Calculated properties

## ZnHgSeTe (R3m)
GGA-PBE results
formation energy from the elements: -0.3 eV per atom

## cubic KTaO3
GGA-PBEsol results
Debye temperature from elastic wave velocities: 606.8 K
measured: Debye temperature = 594 K (cubic perovskite, from elastic constants, low-temperature limit)

## NaCl-type SrTe, under uniaxial strain of -2% in the [001] direction
PET-MAD-S 1.6+D3(BJ) (machine-learned potential) results
isotropic average of the lattice thermal conductivity tensor at 300 K: 11.61 W/m·K
phonon thermal conductivity perpendicular to the c-axis at 300 K: 10.47 W/m·K
phonon thermal conductivity along the c-axis at 300 K: 13.88 W/m·K
mean phonon thermal conductivity κ_ph at 300 K, excluding phonon-isotope scattering: 11.97 W/m·K

## NiSi3P4 (I-42m), +2% equibiaxial strain in (001)
GGA-PBE results
strain energy: 6.961 meV per atom
average in-plane stress (σ_xx + σ_yy)/2 (tensile > 0): 3.109 GPa

## Ga2AlPAs2 (I-4m2)
GGA-PBEsol results
isotropic aggregate V_S: 3.188 km s⁻¹
Debye temperature from elastic wave velocities: 376.8 K

## KNbO2 (P63/mmc)
PBE0@PBE results
computed minimum direct band gap: 2.927 eV

## α-GeTe, -3% equibiaxial strain in (0001)
GGA-PBEsol results
remark: without LO-TO splitting
highest-frequency Γ mode without LO–TO splitting: 131 cm^-1
measured: unstrained GeTe (rhombohedral, R3m): highest zone-centre phonon = 140 cm⁻¹ (A1 mode, Raman)

## rhombohedral NaN3
r2SCAN meta-GGA results
electron effective mass m*: 1.49 m_e

## geikielite (MgTiO3) (R-3), under an applied pressure of 2.5 GPa
GGA-PBE results
computed bandgap energy: 3.6 eV
measured: MgTiO3 (geikielite, R-3) at ambient pressure: band gap = 3.7 eV

## cubic SrCl2
GGA-PBEsol results
length of lattice vector a: 6.902 Å
calculated density: 3.202 g/cm³
mean nearest-neighbour distance: 2.989 Å
minimum distance from Cl to its nearest neighbors: 2.989 Å
distance from Cl to its farthest first-shell neighbor: 2.989 Å
measured: a = 6.99 Å (CaF2 type), density = 3.052 g/cm³ (fluorite, 300 K, X-ray)

## α-CuGaO2, -1% equibiaxial strain in (0001)
PET-OMAD-S (machine-learned potential) results
isotropic average of the lattice thermal conductivity tensor at 300 K: 18.14 W/m·K
phonon thermal conductivity perpendicular to the c-axis at 300 K: 14.06 W/m·K
phonon thermal conductivity along the c-axis at 300 K: 26.29 W/m·K
mean phonon thermal conductivity κ_ph at 300 K, excluding phonon-isotope scattering: 18.44 W/m·K

## wurtzite SiC, +3% biaxial (0001) strain at constant perpendicular cell length
r2SCAN+D4 results
strain energy: 34.26 meV per atom
average in-plane stress (σ_xx + σ_yy)/2 (tensile > 0): 16.97 GPa

## Pt2Si (I4/mmm)
RPBE results
cell volume per atom: 16 Å³/atom
measured: volume = 15.49 Å³/atom (diffraction)

## dyscrasite (Ag3Sb) (Pmm2)
r2SCAN meta-GGA results
density of states within about 0.2 eV of the Fermi energy: 0.265 states/eV per atom
mean Fermi speed: 9.343 10⁵ m/s

## rock-salt KF
GGA-PBEsol results
cell volume per atom: 19 Å³/atom
measured: volume = 19.11 Å³/atom (diffraction)

## B2NP (I-42d), +1.5% equibiaxial strain in (110)
GFN1-xTB (tight binding) results
electron effective mass m*: 0.71 m_e

## Sc2InN3 (I4/mmm)
GGA-PBEsol results
remark: without LO-TO splitting
highest-frequency Γ mode without LO–TO splitting: 572 cm^-1

## TlSe-type TlInTe2
GGA-PBEsol results
computed minimum direct band gap: 0.396 eV

## CsRb3I4 (Pm-3m)
DFT-LDA results
electron effective mass m*: 0.30 m_e

## SrMg2N2 (P-3m1), +1.6% equibiaxial strain in (0001)
DFT-LDA results
cell volume per atom: 14 Å³/atom

## cubic Laves phase YAl2
r2SCAN meta-GGA results
remark: doubtful
electron-phonon coupling parameter: 0.364
average distance an electron travels between collisions at 300 K: 7.700 nm

## zinc-blende AlP (F-43m), under uniaxial strain of +2% in the [111] direction
GFN1-xTB (tight binding) results
cell volume per atom: 22 Å³/atom

## cubic Rb2Te, under uniaxial strain of -3% in the [001] direction
GGA-PBEsol results
v_L (polycrystal): 2.506 km s⁻¹
isotropic aggregate V_S: 1.302 km s⁻¹
Debye temperature from elastic wave velocities: 118.3 K

## wurtzite ZnO (P63mc), +2.4% biaxial strain in the (0001) plane
HSE06@PBE results
computed minimum direct band gap: 2.554 eV
measured: unstrained ZnO (adamantine, P63mc): band gap = 3.3 eV (300 K)

## HfMoSi4 (P4/mmm)
MACE-MPA-0 (machine-learned potential) results
remark: without LO-TO splitting
highest-frequency Γ mode without LO–TO splitting: 376 cm^-1

## L10 PtZn
GGA-PBEsol results
density of states within about 0.2 eV of the Fermi energy: 0.218 states/eV per atom
mean Fermi speed: 11.38 10⁵ m/s
G_VRH: 74.14 GPa
E_VRH: 198.4 GPa
elastic stiffness constant C11: 337.7 GPa
elastic stiffness constant C12: 114.0 GPa

## La3ScN (Pm-3m)
PET-MAD-S 1.6 (machine-learned potential) results
v_L (polycrystal): 3.660 km s⁻¹
isotropic aggregate V_S: 1.972 km s⁻¹
Debye temperature from elastic wave velocities: 218.2 K

## B2 RhGa (Pm-3m)
PET-OMAD-S (machine-learned potential) results
remark: without LO-TO splitting
highest-frequency Γ mode without LO–TO splitting: 190 cm^-1

## epsilon-TiH2 (I4/mmm), at 12 GPa
DFT-LDA results
bulk modulus K: 205 GPa
measured: TiH2 (I4/mmm): bulk modulus = 142 GPa (powder, synchrotron X-ray diffraction to 90 GPa)

## ringwoodite (Mg2SiO4), under an applied pressure of 5 GPa
revTPSS results
cell volume per atom: 9 Å³/atom
measured: Mg2SiO4 (Fd-3m) at ambient pressure: volume = 9.36 Å³/atom (diffraction)

## zinc-blende ZnSe (F-43m), -2.4% uniaxial strain along [001], other dimensions held
RPBE+D3 results
computed bandgap energy: 1.5 eV
measured: unstrained ZnSe (F-43m): band gap = 2.8 eV (0 K)

## antifluorite Na2Se (Fm-3m)
GGA-PBEsol results
bulk modulus K: 25 GPa